TiSi₂O₆ (C2/c, no. 15) was studied in B3LYP, where its computed E_g^dir equals 5.371 eV. Within DFT (PBEsol), SiC (silicon carbide) (R3̄m, no. 166) (-1.6% uniaxial strain along [11-20]) (remark: doubtful: the gap is so narrow that the bands may be crossed or inverted) is found to have a computed E_g^dir of 1.581 eV. When unstrained SiC (3C, F-43m) is measured, the smallest direct gap is 6.0 eV (298 K). marcasite-type osmium diphosphide (Pnnm, no. 58) (-1% uniaxial strain along [100]) was studied in DFT-LDA, where its computed E_g^dir equals 1.081 eV. Within HSE06@PBE, GaAl4As5 (Imm2) (+0.5% uniaxial strain along [001]) is found to have a computed E_g^dir of 2.120 eV. zinc-blende scandium nitride was studied in GW (G₀W₀@PBE), where its computed E_g^dir equals 3.501 eV. In the lab, ScN (rock-salt, Fm-3m) shows a smallest direct gap of 2.1 eV. cubic ZrO2 (Fm-3m) was studied in HSE06 hybrid DFT, where its computed E_g^dir equals 5.483 eV. In experiments on ZrO2 (monoclinic, P21/c), the smallest direct gap is 5.3 eV (electron energy loss spectroscopy). Within r2SCAN meta-GGA, GaSc3O6 (R-3) is found to have a computed E_g^dir of 4.945 eV. Cu₂HOI (Pnma, no. 62) was studied in B3LYP, where its computed E_g^dir equals 2.685 eV. MoCrO6 (Amm2) (-1.5% biaxial strain in the (001) plane) was studied in DFT (PBEsol), where its computed E_g^dir equals 2.015 eV. Within DFT (PBE), ScInN₂ (Cm, no. 8) (-3.6% uniaxial strain along [100], other dimensions held) is found to have a computed E_g^dir of 1.002 eV. Within GW (G₀W₀@PBE), ZrNF (zirconium nitride fluoride) (F4̄3m, no. 216) (+0.5% uniaxial strain along [001]) is found to have a computed E_g^dir of 4.956 eV. Within PBE+D2, GaAlO₃ (Cm, no. 8) is found to have a computed E_g^dir of 3.383 eV. In the lab, GaAlO3 (alloy, R-3c) shows a band gap of 6.45 eV (film, XPS energy-loss onset). ScAlN₂ (I4₁/amd, no. 141) was studied in DFT (PBEsol), where its computed E_g^dir equals 0.958 eV. Within HSE06@PBE, InGaAl2O6 (Cm) (-3% biaxial strain in the (010) plane) is found to have a computed E_g^dir of 4.779 eV. ScInO₃ (R32, no. 155) (at 6 GPa) was studied in DFT (PBEsol), where its computed E_g^dir equals 3.265 eV. CdB₂HfO₆ (R3̄, no. 148) (at 6 GPa) was studied in AM05, where its computed E_g^dir equals 4.875 eV. H₂CdGeO₄ (Pm, no. 6) (-2% biaxial strain in the (001) plane) was studied in HSE06@PBE, where its computed E_g^dir equals 3.273 eV. Within GFN1-xTB (tight binding), cubic titanium disulfide (+0.75% biaxial strain in the (001) plane) is found to have a computed E_g^dir of 0.276 eV. MgCdZn₂S₄ (P3m1, no. 156) (-1% uniaxial strain along [0001]) was studied in PBE0@PBE, where its computed E_g^dir equals 3.350 eV. Within GW (G₀W₀@PBE), GeSi5 (I-4m2) is found to have a computed E_g^dir of 1.117 eV. Within GW (G₀W₀@PBEsol), TiGe (F4̄3m, no. 216) (remark: doubtful: the step to a band edge, which was taken from another method's bands, may not hold here) is found to have a computed E_g^dir of 0.420 eV. NaScHf₂O₆ (I4̄2m, no. 121) (at 16 GPa) was studied in GW (G₀W₀@PBE), where its computed E_g^dir equals 5.386 eV. ScYAlN3 (I4mm) was studied in DFT-LDA, where its computed E_g^dir equals 0.500 eV. AlSb (aluminum antimonide) (F4̄3m, no. 216) was studied in GW (G₀W₀@PBE), where its computed E_g^dir equals 2.029 eV. When it is measured, the smallest direct gap is 2.4 eV (zincblende).